Calculated properties

AsCCrTi [R3m]
functional: PBEsol
mean atomic volume: 12.0 Å³ per atom

defect chalcopyrite CdGa2Se4 [I-4], +1.5% biaxial strain in the (001) plane
functional: r2SCAN
mean atomic volume: 26.4 Å³ per atom
measured: unstrained CdGa2Se4 (I-4): volume 25.28 Å³/atom (diffraction)

Fe6NiPt [P4/mmm], under biaxial strain of -2% in the (001) plane
functional: PBEsol
mean atomic volume: 11.8 Å³ per atom

As4LaSr2Ta [C2/m], +1% axial strain in the [010] direction
functional: PET-MAD-S 1.6 (machine-learned potential)
mean atomic volume: 26.4 Å³ per atom

AgIn [P3m1], +0.8% axial strain in the [0001] direction
functional: PET-OMat-S (machine-learned potential)
mean atomic volume: 21.9 Å³ per atom

perovskite BaO3Sn, under biaxial strain of +2.4% in the (110) plane
functional: r2SCAN
mean atomic volume: 14.7 Å³ per atom
measured: unstrained BaO3Sn (Pm-3m): volume 13.87 Å³/atom (diffraction)

InSb [C2/m]
functional: PBE
mean atomic volume: 27.7 Å³ per atom
measured: InSb (F-43m): volume 33.98 Å³/atom (diffraction)

Al4TeSe2S [P3m1]
functional: CHGNet 0.3.0+D3(BJ) (machine-learned potential)
mean atomic volume: 23.6 Å³ per atom